First-principles data

We ran GGA-PBE on In2PO5 in P-1, triclinic and found that its length of lattice vector a is 5.330 angstrom, its unit-cell parameter b is 6.456 angstrom and its c is 6.972 angstrom. When it is measured, a = 5.22, b = 6.322, c = 6.789 Å (crystal structure determination, on the paper's own axes).
We ran GGA-PBE on Cu3Sn in P63/mmc, hexagonal and found that its length of lattice vector a is 5.587 angstrom and its c is 4.332 angstrom.